Calculated properties

When rhombohedral lanthanum gallium oxide [R-3c] (under 5 GPa pressure) is calculated with r2SCAN meta-GGA (remark: without LO-TO splitting), the top zone-centre optical mode is 751 cm⁻¹.
When ordered Cs0.25Rb0.25K0.5O [C2] is calculated with SCAN+rVV10, the effective mass of electrons is 0.96 m0.
When monoclinic germanium monoarsenide [C2/m] is calculated with optB88-vdW, the theoretical VBM–CBM gap is 0.2 eV. Experiment gives it a band gap of 0.8 eV (monoclinic layered, single crystal, 77 K, scanning tunnelling spectroscopy).
We ran N12 on CaPd2Al [Pmmn] (remark: doubtful) and found that its D(E) averaged from about 0.2 eV below to about 0.2 eV above EF is 0.380 states/eV per atom.
We ran HSE03 on ordered AlSb0.75As0.25 [P2_1] and found that its theoretical VBM–CBM gap is 0.3 eV.
We ran SevenNet-0+D3(BJ) (machine-learned potential) on tantalum(V) oxide [Cmmm] (relaxed from Cmmm) and found that its atomic volume is 14 Å3/atom. When Ta2O5 (Pmmm) is measured, the volume is 12.73 Å³/atom (diffraction).
When CsSrCO3F [P-6m2] is calculated with r2SCAN+D3(BJ)-ATM (remark: doubtful), the hole conductivity effective mass (directional harmonic mean) is 2.153 m0.
When Ca2ScSe3 [Immm] is calculated with rVV10 (remark: without LO-TO splitting), the top zone-centre optical mode is 231 cm⁻¹.
We ran r2SCAN meta-GGA on Ba2CrNbSO5 [I4mm] (remark: not the ground state) and found that its maximum zone-centre phonon frequency ω_max of the modelled cell is 687.6 cm⁻¹ and its largest local spin magnetic moment μ_spin is 2.603 μB.
We ran HSE06 hybrid DFT on IrCu3 [P-6m2] and found that its atomic volume is 13 Å3/atom.
When Na2TiTeO6 [R3] ((0001) biaxial strain, ε = -2.4%) is calculated with DFT (PBEsol), the atomic volume is 12 Å3/atom.
When Mn3Co4Ge [I4/mmm] is calculated with PET-OMat-S (machine-learned potential), the bulk modulus K is 214 GPa.